{"formula": "HfZrN2", "sg": "P4/mmm", "case": "at the lattice parameters of HfZrC2", "xc": "PBE", "basal-plane ρλ [10⁻¹⁶ Ω m²]": 6.964, "c-axis resistivity scaling figure of merit (ρ0λ) [10⁻¹⁶ Ω m²]": 6.979}
{"formula": "InGa5SbAs5", "sg": "P3m1", "xc": "PET-MAD-S 1.6+D3(BJ) (machine-learned potential)", "V/N [Å3/atom]": 24.3}
{"formula": "tetragonal strontium bismuth tantalate", "case": "at a pressure of 4 GPa", "xc": "PBEsol", "V/N [Å3/atom]": 12.9, "experiment": "SrBi2Ta2O9 (I4/mmm) at ambient pressure: volume 13.85 Å³/atom (diffraction)"}
{"formula": "C15 HfZn2", "sg": "Fd-3m", "xc": "PBEsol", "V/N [Å3/atom]": 15.8, "experiment": "volume 16.34 Å³/atom (diffraction)"}